DFT results

- MgTe [P6_422]: r2SCAN+rVV10 atomic volume 29.7 Å³ per atom [expt.: MgTe (P63mc): volume = 32.42 Å³/atom (diffraction)]
- Al2MgGe2 [P-3m1]: r2SCAN+rVV10 atomic volume 19.5 Å³ per atom